Calculated properties

CdAl$_{2}$S$_{4}$ in R$\bar{3}$m
functional: vdW-DF3-opt2
atomic volume: 21.5 Å3/atom
experiment: CdAl2S4 (I-4): volume 22.82 Å³/atom (diffraction)

V$_{2}$NbSb in Ama2
functional: r²SCAN
atomic volume: 16.1 Å3/atom

rhombohedral Bi2Se3 in R-3m
functional: PET-OMAD-S+D3(BJ) (machine-learned potential)
atomic volume: 26.6 Å3/atom
experiment: volume 28.38 Å³/atom (diffraction)

Pb$_{3}$CdSn$_{2}$Te$_{6}$ in Amm2
functional: GGA-PBEsol
atomic volume: 31.7 Å3/atom

Ge$_{2}$As$_{2}$S$_{2}$Te$_{3}$ in R3m
functional: rVV10
atomic volume: 26.7 Å3/atom

ZrSc2Fe3Pt6 in C2/m
functional: HSE
atomic volume: 15.7 Å3/atom

KNa$_{2}$AsS$_{4}$ in I$\bar{4}$2m
functional: optPBE-vdW
atomic volume: 26.5 Å3/atom

Ca$_{2}$Rh$_{3}$Zn in R$\bar{3}$m
functional: r2SCAN+SOC
atomic volume: 17.6 Å3/atom

tetragonal Al3 Cu3 Nb1 W1 in P4mm
functional: PET-OMAD-S (machine-learned potential)
atomic volume: 14.1 Å3/atom

La$_{2}$ScRhZn$_{2}$ in I4/mmm
functional: SG4
atomic volume: 21.9 Å3/atom

Zn5S2SeTe2 in Cm
functional: SevenNet-0 (machine-learned potential)
atomic volume: 24.4 Å3/atom

KICl$_{2}$ in P6$_{3}$/mmc
functional: r²SCAN
atomic volume: 41.8 Å3/atom
experiment: KICl2 (P21/c): volume 33.47 Å³/atom (diffraction)

CuAgHgGeS$_{4}$ in I$\bar{4}$
functional: GGA-PBEsol
atomic volume: 20.9 Å3/atom

ScPt2Si2 in C2/m
functional: r²SCAN
atomic volume: 16.5 Å3/atom

Nb$_{2}$MoW in Imm2
functional: PET-MAD-S 1.6 (machine-learned potential)
atomic volume: 16.8 Å3/atom

K$_{2}$FeGeTe$_{4}$ in I$\bar{4}$2m
functional: SevenNet-l3i5+D3(BJ) (machine-learned potential)
atomic volume: 30.7 Å3/atom

MgHg$_{2}$Cl$_{6}$ in C2/m
functional: r2SCAN+D3(BJ)
atomic volume: 24.7 Å3/atom

LuTaS4 in C2/c, +1.5% uniaxial strain along [001]
functional: GGA-PBEsol
atomic volume: 20.3 Å3/atom

TlTeH in P$\bar{1}$, biaxial ε$_{∥}$ = +1.6%, (100) plane
functional: r2SCAN+rVV10
atomic volume: 30.3 Å3/atom

V2Ni2PtPd in Pmm2, -1% biaxial strain in the (100) plane
functional: GGA-PBEsol
atomic volume: 12.4 Å3/atom

zinc-blende HgTe, under an applied pressure of 8 GPa
functional: Stillinger-Weber (force field)
atomic volume: 28.9 Å3/atom
experiment: HgTe (F-43m) at ambient pressure: volume 34.01 Å³/atom (diffraction)

CuGa$_{3}$P$_{2}$Se$_{2}$ in P$\bar{4}$m2
functional: GGA-PBEsol
atomic volume: 20.8 Å3/atom

CsMgSbBr$_{6}$ in P312
functional: MS-PBEl
atomic volume: 42.5 Å3/atom

Zr$_{2}$AsPTeSe in Cm
functional: MS-B86bl
atomic volume: 21.0 Å3/atom

RbLiHgF$_{6}$ in P312
functional: GGA-PBEsol
atomic volume: 17.3 Å3/atom

MgRh$_{2}$AgB in P4/mmm
functional: SevenNet-l3i5 (machine-learned potential)
atomic volume: 14.7 Å3/atom

Si2GeSn in Pmm2
functional: HSE
atomic volume: 24.0 Å3/atom

Si in Ia-3
functional: LDA
atomic volume: 17.6 Å3/atom
experiment: volume 18.26 Å³/atom (diffraction)

HfTiMoAu in P4mm
functional: optB88-vdW
atomic volume: 17.7 Å3/atom

2H-AlP
functional: AM05
atomic volume: 20.5 Å3/atom

CsLiZn$_{2}$P$_{2}$ in P$\bar{3}$m1
functional: PET-OMat-S (machine-learned potential)
atomic volume: 21.8 Å3/atom

ZrNi$_{2}$Si$_{2}$ in Fmmm
functional: HISS
atomic volume: 13.3 Å3/atom
experiment: ZrNi2Si2 (I4/mmm): volume 13.61 Å³/atom (diffraction)